- Al3 P1 Sb2 (#44), (001) in-plane biaxial strain of +4.5%: DD-r2SCANH calculated smallest direct gap 1.535 eV
- Ba2 O1 P2 Sr2 (#139), (001) in-plane biaxial strain of +2%: evGW0@r2SCAN calculated smallest direct gap 1.513 eV
- beta-MoSi2 (P6222): BLYP (remark: doubtful: the gap is so narrow that the bands may be crossed or inverted) calculated smallest direct gap 0.525 eV
- Sn2PtS5Se (P3m1): HSE06 hybrid DFT calculated smallest direct gap 2.081 eV
- Ag2CdTiTe4 (I-42m): HSE06 hybrid DFT calculated smallest direct gap 1.513 eV, hole eff. mass (directional harmonic avg.) 0.654 m_0
- Zn5S2SeTe2 (R3m), +0.5% uniaxial strain along [1-100]: GGA-PBEsol calculated smallest direct gap 0.312 eV
- Cu1 Nb1 O3 (#12), (001) in-plane biaxial strain of +2%: HSE06 hybrid DFT calculated smallest direct gap 2.334 eV, strain energy per atom 4.175 meV per atom, average in-plane stress (σxx + σyy)/2 (tensile > 0) 2.354 GPa [measured: unstrained Cu1 Nb1 O3 (C2/m): smallest direct gap = 2.09 eV (powder, diffuse reflectance)]
- orthorhombic CsPbBr3 (Pnma), +1.6% uniaxial strain along [001]: r2SCAN meta-GGA calculated smallest direct gap 3.415 eV
- Cd3 Mg3 S2 Se4 (#156): HISS calculated smallest direct gap 2.693 eV
- ordered Zn0.2Cd0.8S0.2Se0.8 (#44), sheared by +1.5% between the [100] and [010] axes: r2SCAN meta-GGA calculated smallest direct gap 1.151 eV
- ordered KSi0.5Ge0.5H3 (#6): r2SCANh+SOC calculated smallest direct gap 3.235 eV
- F2 H4 P2 Sn1 (#12): RS-DDH calculated smallest direct gap 3.021 eV